| compound | symmetry | system | experiment | theory | remark | result |
|---|---|---|---|---|---|---|
| Au2Ni3CoMn2N | Fmm2 | - | - | HSE06 | - | calculated band gap 0.00 eV |
| Pb2Ti4O9F2 | C2/m | neutral O vacancy (site 4 of 5), 34-atom cell | undoped Pb2Ti4O9F2 (C2/m): optical gap 3.0 eV (at an unstated temperature, by diffuse reflectance spectroscopy) | DD-r²SCANH | - | calculated largest eigenvalue gap in the neighborhood of the Fermi level 2.417 eV; calculated electronic gap between occupied and empty levels 1.486 eV |
| Zr2Te | C2/m | (100) facet, d_slab = 15.2 Å | - | LDA | - | WF 4.26 eV |
| SrScAs | P4/nmm | (100) surface, 14.9 Å film | - | r²SCAN+D3(BJ)-ATM | - | WF 3.18 eV |
| Zn5MgS5Se | P3m1 | neutral Zn monovacancy (site 5 of 5), 36-atom supercell, referenced to the pure elements | - | BEEF-vdW | doubtful: it includes the strain energy of another functional's geometry | E_form 4.10 eV |
| Al3NiRu2 | P4/mmm | (110) facet, d_slab = 8.4 Å | - | r2SCAN | - | surface energy σ 2.25 J m-2 |
| AuAgLa4Si4 | Cm | - | - | PBEsol | - | enthalpy of formation -0.73 eV atom⁻¹ |
| D022 Al3V | - | Re at the Al position (site 2 of 2), substitution level 1/27 | - | optB86b-vdW | doubtful: it includes the strain energy of another functional's geometry | substitution energy E_sub 1.51 eV |